V₂O₅ in I4/mmm by CHGNet 0.3.0 (machine-learned potential) => cell volume per atom 15.9 A^3/atom; vs experiment: V2O5 (Pmmn): volume = 12.65 Å³/atom (diffraction)
VTe₂, 2D sheet by PBEsol (remark: without LO-TO splitting) => top zone-centre optical mode 300 1/cm